Computed values

[hybrid DFT (HSE06)] Ta2InC (R3m) (remark: without LO-TO splitting): highest zone-center phonon = 674 cm-1
[hybrid DFT (HSE06)] MgCd2SeSTe (Cm), +1% biaxial strain in the (001) plane (remark: without LO-TO splitting): highest zone-center phonon = 323 cm-1
[DFT (PBEsol)] rhombohedral Zr3Bi2 (R-3m) (remark: without LO-TO splitting): highest zone-center phonon = 208 cm-1
[DFT (PBEsol)] cubic NiAu7 (Fm-3m) (remark: without LO-TO splitting): highest zone-center phonon = 174 cm-1
[HSE06+D3] hexagonal N (P6_3/mmc) (remark: without LO-TO splitting): highest zone-center phonon = 2556 cm-1 [measured: N2 (Pa-3): highest zone-centre phonon 2328 cm⁻¹ (Raman)]
[SevenNet-l3i5 (machine-learned potential)] In5AlP4Sb2 (P3m1), -0.75% uniaxial strain along [1-100] (remark: without LO-TO splitting): highest zone-center phonon = 408 cm-1
[SevenNet-l3i5 (machine-learned potential)] cubic PdO2 (Pa-3) (remark: without LO-TO splitting): highest zone-center phonon = 770 cm-1
[DFT (PBEsol)] orthorhombic ordered Mg0.25Cd0.75S0.75Te0.25 (Pmn2_1) (remark: without LO-TO splitting): highest zone-center phonon = 337 cm-1
[DFT (PBEsol)] rhombohedral Sr2AuO2Br (R-3m) (remark: without LO-TO splitting): highest zone-center phonon = 596 cm-1
[DFT (PBEsol)] Mg3Ti2 (R-3m), on the lattice of Mg3Hf2 (remark: without LO-TO splitting): highest zone-center phonon = 281 cm-1
[HISS] orthorhombic ordered K0.5Li0.5CuBr2 (I222), +0.5% [010] uniaxial strain (remark: without LO-TO splitting): highest zone-center phonon = 309 cm-1
[hybrid DFT (HSE06)] Sr2Sc2O5 (C2/m) (remark: without LO-TO splitting): highest zone-center phonon = 615 cm-1
[DFT (r2SCAN)] orthorhombic GeTiO4 (Cmmm), constrained to the GeSiO4 lattice (remark: without LO-TO splitting): highest zone-center phonon = 1028 cm-1
[PET-OMAD-S (machine-learned potential)] zinc-blende GaN (F-43m), at 12 GPa (remark: without LO-TO splitting): highest zone-center phonon = 581 cm-1 [measured: GaN (F-43m) at ambient pressure: highest zone-centre phonon 552 cm⁻¹]
[DFT (r2SCAN)] tetragonal HfNb2O4 (I4_1/amd) (remark: without LO-TO splitting): highest zone-center phonon = 687 cm-1
[PET-OMAD-S (machine-learned potential)] tetragonal SrCa2Zn3 (P4/mmm) (remark: without LO-TO splitting): highest zone-center phonon = 175 cm-1
[DFT-LDA] trigonal Sc3Te2Se (P-3m1) (remark: without LO-TO splitting): highest zone-center phonon = 258 cm-1
[optPBE-vdW] tetragonal PtAu2Zn3 (P4/mmm) (remark: without LO-TO splitting): highest zone-center phonon = 178 cm-1
[HISS] LiRh2Si (Fm-3m) (remark: without LO-TO splitting): highest zone-center phonon = 518 cm-1
[PET-OMAD-S (machine-learned potential)] tetragonal K2HgSnTe4 (I-42m), constrained to the Rb2HgSnTe4 lattice (remark: without LO-TO splitting): highest zone-center phonon = 181 cm-1
[hybrid DFT (HSE06)] epsilon-Ti2N (P4_2/mnm), -1.5% [110] uniaxial strain (remark: without LO-TO splitting): highest zone-center phonon = 672 cm-1
[hybrid DFT (HSE06)] monoclinic Pb4AsI5 (C2/m) (remark: without LO-TO splitting): highest zone-center phonon = 148 cm-1
[DFT (PBEsol)] Cs2SeI4 (I4/mmm), +2.4% biaxial strain in the (001) plane, other dimensions held (remark: without LO-TO splitting): highest zone-center phonon = 150 cm-1
[DFT (PBEsol)] Cd4SnS5 (I4/mmm), at 0.5 GPa (remark: without LO-TO splitting): highest zone-center phonon = 265 cm-1
[DFT (PBEsol)] orthorhombic Y2CoRu3P4 (C222), biaxial ε_∥ = +1%, (001) plane (remark: without LO-TO splitting): highest zone-center phonon = 413 cm-1
[DFT-LDA] tetragonal Rb2NaInF6 (I4/m) (remark: without LO-TO splitting): highest zone-center phonon = 531 cm-1
[MACE-MPA-0 (machine-learned potential)] trigonal Ba3O2S (P-3m1) (remark: without LO-TO splitting): highest zone-center phonon = 342 cm-1
[DFT (PBEsol)] orthorhombic YGa (Cmcm) (remark: without LO-TO splitting): highest zone-center phonon = 205 cm-1
[DFT (PBEsol)] BaLaPd2As2 (P-3m1) (remark: without LO-TO splitting): highest zone-center phonon = 217 cm-1
[DFT (r2SCAN)] TiCu3 (Fm-3m), on the lattice of VCu3 (remark: without LO-TO splitting): highest zone-center phonon = 300 cm-1
[DFT (r2SCAN)] monoclinic GaAl2N2P (Cm), biaxial ε_∥ = +1.2%, (100) plane (remark: without LO-TO splitting): highest zone-center phonon = 678 cm-1
[DFT (r2SCAN)] CrVO4-type AlPO4 (remark: without LO-TO splitting): highest zone-center phonon = 1210 cm-1